DFT results

Ni3Ag3Sn2 in R3m, at 20 GPa
functional: MACE-MPA-0 (machine-learned potential)
volume per atom: 14.2 A^3/atom

Ta3Si in P42/n, tetragonal, [001] axis strained uniaxially by +1.6%
functional: PBEsol
volume per atom: 16.6 A^3/atom

InAu2 in P63/mmc, hexagonal
functional: PET-OMat-S (machine-learned potential)
volume per atom: 19.8 A^3/atom

beta-BiI
functional: PET-OMat-S+D3(BJ) (machine-learned potential)
volume per atom: 39.3 A^3/atom
measured: volume 39.78 Å³/atom (diffraction)

Ga4AsSb3 in Amm2, orthorhombic
functional: PBE
volume per atom: 28.5 A^3/atom

NiCo2AgAl2 in P-4m2
functional: EAM (force field)
remark: doubtful: it relaxed to a cell whose proportions differ from the given one's by over 8%
volume per atom: 16.5 A^3/atom

PbSiCTe in R3m, rhombohedral, at 2 GPa
functional: r²SCAN
volume per atom: 25.4 A^3/atom

h-WO3 in P6/mmm, hexagonal, [1-100] axis strained uniaxially by +2%
functional: PET-OMAD-S (machine-learned potential)
volume per atom: 15.3 A^3/atom
measured: unstrained WO3 (P6/mmm): volume 14.99 Å³/atom (diffraction)